Computed values

Calculations on RhAlCu4 [P4/mmm] with PBEsol+DMFT yield a largest local d moment surviving at long times in the paramagnet of 0.110 μ_B, a highest instantaneous on-site magnetic moment of the d electrons of 1.160 μ_B and a QP mass enhancement of 1.117. Experiment gives unstrained InN (P63mc) a volume of 15.39 Å³/atom (diffraction). Calculations on rock-salt InN [Fm-3m] (-3% uniaxial strain along [110]) with optB88-vdW yield a cell volume per atom of 13.1 Å3/atom. Calculations on CdHgZnTe3 [P3m1] with DFT (PBEsol) yield a wavenumber of the lowest-lying optical phonon at the Brillouin zone centre (negative if imaginary) of 21.74 cm^-1. Calculations on Cs3BS3 [P6_3/m] with r2SCAN meta-GGA yield a formation enthalpy of -1.24 eV/atom.